Simulation summary

rev-vdW-DF2 predicts that trigonal CaInAlGe$_{2}$ (P3m1) has a volume of 24.0 Å³/atom.

r²SCAN predicts that BaY2ZnSe5 (I4/mcm) has an enthalpy of formation of -1.89 eV per atom.

GGA-PBEsol gives tetragonal Hg$_{5}$Zn$_{2}$Te$_{7}$ (I$\bar{4}$m2) a G$_{VRH}$ of 15.95 GPa, a VRH-averaged elastic modulus E of 42.69 GPa, an elastic stiffness constant C$_{11}$ of 69.38 GPa, an elastic stiffness constant C$_{12}$ of 25.18 GPa, an elastic stiffness constant C$_{13}$ of 37.62 GPa and an elastic stiffness constant C$_{33}$ of 56.17 GPa.

MACE-MPA-0 (machine-learned potential) predicts that orthorhombic CaS$_{2}$ (Immm) has a G$_{VRH}$ of 16.52 GPa, a VRH-averaged elastic modulus E of 44.24 GPa, a polycrystalline Poisson's ratio ν (Hill average) of 0.339, a longitudinal wave velocity of the polycrystalline aggregate of 5.284 km/s, a transverse elastic wave velocity in the polycrystal of 2.607 km/s and a Debye temperature from elastic constants of 303.2 K.

HSE06+D3(BJ) predicts that rhombohedral Sb$_{2}$S$_{2}$Se (R$\bar{3}$m) (P = 4.5 GPa) has a calculated direct band gap of 0.283 eV. In the lab, Sb2S2Se (alloy, Pnma) shows a band gap of 1.42 eV (film, optical transmission).

HSE06 predicts that orthorhombic FeB$_{2}$ (Pnma) has a calculated energy gap of 1.21 eV.

SevenNet-l3i5 (machine-learned potential) gives tetragonal CoPd$_{2}$Ni (P4/mmm) a volume of 13.4 Å³/atom.

GGA-PBEsol predicts that tetragonal Zn$_{2}$SiO$_{4}$ (I$\bar{4}$2m) (P = 6 GPa) has a lowest zone-centre optic mode frequency (negative when imaginary) of 143.0 cm⁻¹, an isotropic average of the lattice thermal conductivity tensor at room temperature of 14.36 W/(m·K), a phonon thermal conductivity perpendicular to the c-axis at room temperature of 11.97 W/(m·K), a lattice contribution to the c-axis thermal conductivity at room temperature of 19.14 W/(m·K) and a mean phonon thermal conductivity κ$_{ph}$ at room temperature, excluding phonon-isotope scattering of 14.90 W/(m·K).